Nb2 Si4 Ta1 Ti1 in Pmm2, neutral point defect Va<sub>Ti</sub>, 32-atom cell
functional: PBE
electronic density of states near the Fermi level (within about 0.4 eV): 0.479 states/eV per atom

Au5CuSn6 in R-3, neutral N interstitial, 24-atom cell
functional: WC
electronic density of states near the Fermi level (within about 0.4 eV): 0.364 states/eV per atom

O4 Ta1 Zr1 in I4<sub>1</sub>md
functional: PBE
electronic density of states near the Fermi level (within about 0.4 eV): 0.437 states/eV per atom

Si4 Ti1 Zr1 in Amm2, neutral point defect Va<sub>Si</sub> (site 2 of 4), 30-atom cell
functional: PW91
electronic density of states near the Fermi level (within about 0.4 eV): 0.295 states/eV per atom

Mo1 Nb1 in Cmm2, point defect W<sub>Nb</sub> (site 3 of 3), 16.7% W
functional: r2SCAN
electronic density of states near the Fermi level (within about 0.4 eV): 0.629 states/eV per atom

Li1 Pd2 Sn1 in Fm-3m, neutral point defect Sn<sub>Li</sub>, 32-atom cell
functional: r2SCAN
electronic density of states near the Fermi level (within about 0.4 eV): 0.367 states/eV per atom

Mo2RuCo in P4/mmm, neutral Ru-on-Co antisite, 32-atom cell
functional: r2SCAN
electronic density of states near the Fermi level (within about 0.4 eV): 0.873 states/eV per atom

Zr<sub>2</sub>AlC MAX phase in P6<sub>3</sub>/mmc, point defect S<sub>C</sub>, 1 in 8
functional: PBEsol
electronic density of states near the Fermi level (within about 0.4 eV): 0.423 states/eV per atom

Au1 Pt1 in R-3m, neutral point defect Va<sub>Au</sub>, 32-atom cell
functional: r2SCAN
electronic density of states near the Fermi level (within about 0.4 eV): 0.678 states/eV per atom

N3 V1 W2 in R32
functional: LDA
electronic density of states near the Fermi level (within about 0.4 eV): 0.504 states/eV per atom

Nb1 Te4 W1, 2D slab
functional: PBEsol
remark: doubtful
electronic density of states near the Fermi level (within about 0.4 eV): 0.568 states/eV per atom

Ga3 K1 Na1 in I4/mmm
functional: vdW-DF-cx
electronic density of states near the Fermi level (within about 0.4 eV): 0.192 states/eV per atom
maximum phonon frequency at Γ (simulation cell): 298.7 1/cm

ZrTaC2 in R-3m, P substituting for C, 1 in 14
functional: PBEsol
electronic density of states near the Fermi level (within about 0.4 eV): 0.290 states/eV per atom

Zr2TiPdSi4 in Pm, Ga substituting for Si (site 2 of 4), 25% Ga
functional: revPBE
electronic density of states near the Fermi level (within about 0.4 eV): 0.566 states/eV per atom

Se2 Te2 Ti1 Zr1 in P2/m, under -0.8% of biaxial strain in the (001) plane (on the ordered crystal's own axes)
functional: revTPSS
electronic density of states near the Fermi level (within about 0.4 eV): 0.331 states/eV per atom

shandite Co<sub>3</sub>Sn<sub>2</sub>S<sub>2</sub>
functional: PBEsol
electronic density of states near the Fermi level (within about 0.4 eV): 0.539 states/eV per atom
spin polarisation in the vicinity of the Fermi level: 17.14 %
largest on-site spin moment: 0.315 Bohr magnetons
experiment: ordered moment 0.33 μB (rhombohedral shandite, single crystal, for Co, 10 K, SQUID hysteresis loop)

pyrite-type PtBi<sub>2</sub> in Pa-3, neutral point defect Bi<sub>i</sub>, 24-atom cell
functional: PBE
electronic density of states near the Fermi level (within about 0.4 eV): 0.421 states/eV per atom

Hf1 Nb1 S4 in P-3m1
functional: AM05
electronic density of states near the Fermi level (within about 0.4 eV): 0.350 states/eV per atom

C2 Ge1 Si2 Sn1 in P3m1
functional: MS2
electronic density of states near the Fermi level (within about 0.4 eV): 0.092 states/eV per atom

Ti3MoRuCo in P4mm, Ta substituting for Ti (next to 4 Mo and 4 Ru), under +0.5% of biaxial strain in the (001) plane, 16.7% Ta
functional: PBE
electronic density of states near the Fermi level (within about 0.4 eV): 0.747 states/eV per atom
spin polarisation in the vicinity of the Fermi level: 0.86 %
total magnetization of the cell: 0.480 Bohr magnetons
largest on-site spin moment: 0.449 Bohr magnetons

As1 Cu1 P1 Y1 in P4/nmm, point defect Zr<sub>Y</sub>, 1 in 8
functional: r2SCAN
electronic density of states near the Fermi level (within about 0.4 eV): 0.166 states/eV per atom

Mg1 Ru1 Sn4 in I4/mcm, neutral point defect Va<sub>Mg</sub>, 24-atom cell
functional: r2SCAN
remark: doubtful
electronic density of states near the Fermi level (within about 0.4 eV): 0.237 states/eV per atom

TiTaSi4 in Amm2, Ge substituting for Si (site 4 of 4), 8.33% Ge
functional: r2SCAN
electronic density of states near the Fermi level (within about 0.4 eV): 0.400 states/eV per atom

Si8 Ti3 Zr1 in C222
functional: PBE
electronic density of states near the Fermi level (within about 0.4 eV): 0.356 states/eV per atom